Simulation summary

According to HSE06, Ba3Sc4O9 (space group R-3, No. 148) has a calculated minimum direct band gap of 5.300 eV.
According to PBEsol, PtAgCuAl3 (space group Pmm2, No. 25) has a density of states within about 0.2 eV of the Fermi energy of 0.386 states/eV per atom, a ħω_p (directional average) of 6.986 eV and a ρ0λ averaged over transport directions of 9.486 10⁻¹⁶ Ω m².
According to r2SCAN, PbSi3CGe3 (space group Amm2, No. 38) ((010)-plane biaxial strain: +1.5%) has a cell length a of 3.734 Å, a unit cell dimension b of 8.197 Å, a c of 10.24 Å, a ρ of 5.522 g/cm^3, an avg. NN distance rNN of 2.252 Å and a shortest Si–neighbor distance in the first coordination shell of 1.947 Å.
At the TPSSh level, CuPt-ordered Ga2PAs shows a calculated bandgap energy of 1.75 eV. In the lab, Ga2PAs (alloy, F-43m) shows a band gap of 2.0 eV (300 K).
At the PBEsol level, Ga4BAs5 (space group R3m, No. 160) (+1% axial strain in the [11-20] direction) shows a V/N of 20.9 Å^3/atom.
At the HSE06 level, TiB (titanium monoboride) (space group I4_1/amd, No. 141) shows a calculated bandgap energy of 0.00 eV. When TiB (Pnma) is measured, the band gap is 0 eV (a metal, no gap).
At the r2SCAN level, La3Au3Bi2SbH3 (space group R3, No. 146) shows a V/N of 21.9 Å^3/atom.
According to r2SCAN, NaLi2AcP2 (space group P-3m1, No. 164) ((0001)-plane biaxial strain: -3%) has a lowest ω_opt(Γ) (< 0 if imaginary) of 105.6 cm^-1, a mean high-frequency relative permittivity of 8.640 and a mean long-wavelength refractive index of 2.939.
At the PBEsol level, Mg2Si2PSbAs2 (space group C2) (+3% biaxial strain in the (001) plane) (remark: doubtful) shows a mean high-frequency relative permittivity of 11.25 and a mean long-wavelength refractive index of 3.354.
At the AM05 level, HfCd (space group P4/nmm, No. 129) (remark: doubtful) shows an average Fermi velocity of 4.623 10⁵ m/s.
At the PBEsol level, Sc4Y3N7 (space group Immm) shows a bulk modulus of 191 GPa.
At the LDA level, BeCuAgSiS4 (space group I-4, No. 82) shows a hole conductivity effective mass (directional harmonic mean) of 0.474 m0 and an E_mix (ref. BeCu2SiS4 and BeAg2SiS4, both I-42m) of 16.88 meV/atom.